When tetragonal YFe₂BSi in No. 107 is calculated with DFT-PBEsol (remark: doubtful: it relaxed to a cell whose proportions differ from the given one's by over 8%), the elastic constant C13 is 106.2 GPa, the elastic constant C33 is 159.0 GPa, the elastic constant C44 is 115.6 GPa, the largest spin moment on one atom is 0.698 μB, the Poisson's ratio (Hill average) is 0.245 and the longitudinal speed of sound in a polycrystal is 6.393 km/s.
We ran DFT-r2SCAN on MnCo2Ge in P4/mmm and found that its elastic constant C13 is 167.9 GPa, its elastic constant C33 is 283.7 GPa, its elastic constant C44 is 147.2 GPa, its largest spin moment on one atom is 3.242 μB and its Poisson's ratio (Hill average) is 0.284. Experiment gives MnCo2Ge (Fm-3m) an ordered moment of 3.25 μB (for Mn, XMCD).
We ran DFT-PBEsol on rhombohedral Mg₂Fe₃P in No. 166 (remark: not the ground state) and found that its elastic constant C13 is 73.47 GPa, its elastic constant C33 is 290.4 GPa, its elastic constant C44 is 79.84 GPa, its largest spin moment on one atom is 1.632 μB and its Poisson's ratio (Hill average) is 0.240.
When tetragonal TaRh₂Ga in No. 123 is calculated with DFT-PBEsol, the elastic constant C13 is 183.5 GPa, the elastic constant C33 is 351.6 GPa, the elastic constant C44 is 128.4 GPa, the Poisson's ratio (Hill average) is 0.306, the longitudinal speed of sound in a polycrystal is 5.394 km/s and the transverse speed of sound in a polycrystal is 2.854 km/s.
We ran DFT-PBEsol on tetragonal Fe₅Pt₃PdNi in No. 99 and found that its elastic constant C13 is 164.4 GPa, its elastic constant C33 is 326.0 GPa, its elastic constant C44 is 131.1 GPa, its largest spin moment on one atom is 2.895 μB, its Poisson's ratio (Hill average) is 0.290 and its longitudinal speed of sound in a polycrystal is 5.260 km/s.
When tetragonal MgZn₄Se₅ in No. 82 is calculated with DFT-PBEsol, the elastic constant C13 is 50.83 GPa, the elastic constant C33 is 81.76 GPa, the elastic constant C44 is 34.23 GPa, the Poisson's ratio (Hill average) is 0.321, the longitudinal speed of sound in a polycrystal is 4.382 km/s and the transverse speed of sound in a polycrystal is 2.249 km/s.
When rhombohedral Cs₅AuAs₂ in No. 166 is calculated with DFT-PBEsol, the elastic constant C13 is 5.70 GPa, the elastic constant C33 is 40.71 GPa, the elastic constant C44 is 3.88 GPa, the Poisson's ratio (Hill average) is 0.326, the longitudinal speed of sound in a polycrystal is 2.175 km/s and the transverse speed of sound in a polycrystal is 1.106 km/s.
When tetragonal CoPt₅Cu₄ in No. 123 is calculated with DFT-r2SCAN, the elastic constant C13 is 180.5 GPa, the elastic constant C33 is 245.9 GPa, the elastic constant C44 is 100.1 GPa, the largest spin moment on one atom is 2.233 μB, the Poisson's ratio (Hill average) is 0.344 and the longitudinal speed of sound in a polycrystal is 4.442 km/s.
When BaPtAl2 in R3m is calculated with DFT-PBEsol, the elastic constant C13 is 29.81 GPa, the elastic constant C33 is 79.30 GPa, the elastic constant C44 is 15.02 GPa, the Poisson's ratio (Hill average) is 0.302, the longitudinal speed of sound in a polycrystal is 3.936 km/s and the transverse speed of sound in a polycrystal is 2.097 km/s.
We ran DFT-PBEsol on MoNi2 in I4/mmm and found that its elastic constant C13 is 195.9 GPa, its elastic constant C33 is 333.9 GPa, its elastic constant C44 is 156.9 GPa, its Poisson's ratio (Hill average) is 0.310, its longitudinal speed of sound in a polycrystal is 6.286 km/s and its transverse speed of sound in a polycrystal is 3.296 km/s.
When trigonal MoRuIrO₆ in No. 156 is calculated with DFT-PBEsol, the elastic constant C13 is 211.3 GPa, the elastic constant C33 is 492.8 GPa, the elastic constant C44 is 147.7 GPa, the largest spin moment on one atom is 1.243 μB, the Poisson's ratio (Hill average) is 0.356 and the longitudinal speed of sound in a polycrystal is 6.809 km/s.
We ran DFT-PBEsol on rhombohedral RbNaTlBi in No. 160 and found that its elastic constant C13 is 7.23 GPa, its elastic constant C33 is 16.61 GPa, its elastic constant C44 is 8.10 GPa, its Poisson's ratio (Hill average) is 0.268, its longitudinal speed of sound in a polycrystal is 2.069 km/s and its transverse speed of sound in a polycrystal is 1.165 km/s.
We ran DFT-PBEsol on Cr5Ge3C in P63/mcm and found that its elastic constant C13 is 125.2 GPa, its elastic constant C33 is 314.9 GPa, its elastic constant C44 is 111.3 GPa, its largest spin moment on one atom is 0.699 μB and its Poisson's ratio (Hill average) is 0.271.
We ran DFT-r2SCAN on tetragonal TaMn₂Ge in No. 123 and found that its elastic constant C13 is 162.3 GPa, its elastic constant C33 is 119.8 GPa, its elastic constant C44 is 144.4 GPa, its largest spin moment on one atom is 0.664 μB and its Poisson's ratio (Hill average) is 0.285.
We ran DFT-PBEsol on tetragonal BaYIn₂ in No. 123 and found that its elastic constant C13 is 32.27 GPa, its elastic constant C33 is 67.66 GPa, its elastic constant C44 is 32.85 GPa and its Poisson's ratio (Hill average) is 0.297.
When tetragonal KTaN₂ in No. 122 is calculated with DFT-PBEsol, the elastic constant C13 is 40.70 GPa, the elastic constant C33 is 77.52 GPa, the elastic constant C44 is 26.96 GPa, the Poisson's ratio (Hill average) is 0.285, the longitudinal speed of sound in a polycrystal is 4.095 km/s and the transverse speed of sound in a polycrystal is 2.247 km/s.
We ran DFT-r2SCAN on tetragonal Ti₂MoFe in No. 123 and found that its elastic constant C13 is 127.7 GPa, its elastic constant C33 is 294.7 GPa, its elastic constant C44 is 62.74 GPa, its Poisson's ratio (Hill average) is 0.345, its longitudinal speed of sound in a polycrystal is 6.199 km/s and its transverse speed of sound in a polycrystal is 3.017 km/s.
When rhombohedral MgBe₂Zn₂S₅ in No. 160 is calculated with DFT-PBEsol, the elastic constant C13 is 46.52 GPa, the elastic constant C33 is 165.5 GPa, the elastic constant C44 is 23.26 GPa, the Poisson's ratio (Hill average) is 0.318, the longitudinal speed of sound in a polycrystal is 6.249 km/s and the transverse speed of sound in a polycrystal is 3.229 km/s.
We ran DFT-PBEsol on Cs2GeI4 in I4/mmm and found that its elastic constant C13 is 5.67 GPa, its elastic constant C33 is 27.25 GPa, its elastic constant C44 is 2.36 GPa and its Poisson's ratio (Hill average) is 0.316.
We ran DFT-PBEsol on tetragonal Ba₂SrCa in No. 99 and found that its elastic constant C13 is 9.60 GPa, its elastic constant C33 is 15.87 GPa, its elastic constant C44 is 12.11 GPa and its Poisson's ratio (Hill average) is 0.273.
We ran DFT-r2SCAN on trigonal Ti₃IrCo₂ in No. 164 and found that its elastic constant C13 is 123.0 GPa, its elastic constant C33 is 314.6 GPa, its elastic constant C44 is 87.20 GPa, its largest spin moment on one atom is 1.592 μB, its Poisson's ratio (Hill average) is 0.292 and its longitudinal speed of sound in a polycrystal is 5.864 km/s.
We ran DFT-PBEsol on tetragonal MgAg₂SiTe₄ in No. 121 and found that its elastic constant C13 is 40.28 GPa, its elastic constant C33 is 56.03 GPa, its elastic constant C44 is 19.61 GPa, its Poisson's ratio (Hill average) is 0.363, its longitudinal speed of sound in a polycrystal is 3.506 km/s and its transverse speed of sound in a polycrystal is 1.626 km/s.
We ran DFT-PBEsol on rhombohedral PtAuAg₂ in No. 166 and found that its elastic constant C13 is 117.2 GPa, its elastic constant C33 is 243.8 GPa, its elastic constant C44 is 29.42 GPa, its Poisson's ratio (Hill average) is 0.374, its longitudinal speed of sound in a polycrystal is 3.871 km/s and its transverse speed of sound in a polycrystal is 1.735 km/s.
When tetragonal Co₃Ag₂Cu₂ in No. 107 is calculated with DFT-PBEsol, the elastic constant C13 is 143.7 GPa, the elastic constant C33 is 194.8 GPa, the elastic constant C44 is 88.60 GPa, the largest spin moment on one atom is 1.673 μB, the Poisson's ratio (Hill average) is 0.333 and the longitudinal speed of sound in a polycrystal is 5.031 km/s.
We ran DFT-PBEsol on BaBe2ZnB2O6F2 in P-3 and found that its elastic constant C13 is 48.59 GPa, its elastic constant C33 is 98.66 GPa, its elastic constant C44 is 41.18 GPa and its Poisson's ratio (Hill average) is 0.251.
When trigonal Co₄Ni₂Cu in No. 156 is calculated with DFT-r2SCAN, the elastic constant C13 is 109.0 GPa, the elastic constant C33 is 380.0 GPa, the elastic constant C44 is 68.07 GPa, the largest spin moment on one atom is 1.986 μB and the Poisson's ratio (Hill average) is 0.307.
We ran DFT-PBEsol on tetragonal Co₃Pt₄Ni in No. 139 and found that its elastic constant C13 is 191.5 GPa, its elastic constant C33 is 346.4 GPa, its elastic constant C44 is 148.0 GPa, its largest spin moment on one atom is 1.903 μB, its Poisson's ratio (Hill average) is 0.293 and its longitudinal speed of sound in a polycrystal is 5.034 km/s.
We ran DFT-PBEsol on tetragonal Mn₂Fe₃Pd₃Ni₂ in No. 99 (remark: not the ground state) and found that its elastic constant C13 is 158.2 GPa, its elastic constant C33 is 251.5 GPa, its elastic constant C44 is 106.6 GPa, its largest spin moment on one atom is 3.699 μB, its Poisson's ratio (Hill average) is 0.315 and its longitudinal speed of sound in a polycrystal is 5.487 km/s.
We ran rVV10 on rhombohedral ThOI₂ in No. 160 and found that its elastic constant C13 is 11.28 GPa, its elastic constant C33 is 41.77 GPa, its elastic constant C44 is 8.21 GPa and its Poisson's ratio (Hill average) is 0.306.
When tetragonal CdZn₄Te₅ in No. 82 is calculated with DFT-PBEsol, the elastic constant C13 is 39.07 GPa, the elastic constant C33 is 67.16 GPa, the elastic constant C44 is 29.19 GPa, the Poisson's ratio (Hill average) is 0.305, the longitudinal speed of sound in a polycrystal is 3.652 km/s and the transverse speed of sound in a polycrystal is 1.935 km/s.
When tetragonal MnCo₅ in No. 123 is calculated with DFT-PBEsol (remark: doubtful), the elastic constant C13 is 186.6 GPa, the elastic constant C33 is 341.0 GPa, the elastic constant C44 is 188.1 GPa, the largest spin moment on one atom is 1.642 μB, the Poisson's ratio (Hill average) is 0.269 and the longitudinal speed of sound in a polycrystal is 6.623 km/s.
We ran DFT-PBEsol on hexagonal Co₃PtNi₃ in No. 176 and found that its elastic constant C13 is 146.6 GPa, its elastic constant C33 is 424.8 GPa, its elastic constant C44 is 75.96 GPa, its largest spin moment on one atom is 1.773 μB, its Poisson's ratio (Hill average) is 0.321 and its longitudinal speed of sound in a polycrystal is 5.629 km/s.